First-principles data

Q: What does DFT (PBE) give for an As2 Ga1 In2 Sb1(11-20) slab (P3m1, #156) (8.6 Å slab)?
A: The E_vac − E_VBM is 4.74 eV.

Q: What does rVV10 give for a Cd1 Pb1 S1 Se1(11-20) slab (P3m1, #156) (4.1 Å slab)?
A: The E_vac − E_VBM is 5.30 eV.

Q: What does r2SCAN meta-GGA give for a Si dopant on an Ir site in Ir1 Zr2 (I4/mcm, #140) (1 of 8 replaced)?
A: The ΔE_sub is 0.44 eV.

Q: What does r²SCAN+D3(BJ) give for As substituting for S in demicheleite-(Cl) (BiSCl) (Pnma) (1 in 8)?
A: The calculated largest energy gap near the Fermi level is 1.405 eV and the calculated ε(lowest unoccupied) − ε(highest occupied) is 0.136 eV.
Experiment gives undoped BiSCl (Pnma) a band gap of 1.9 eV (powder).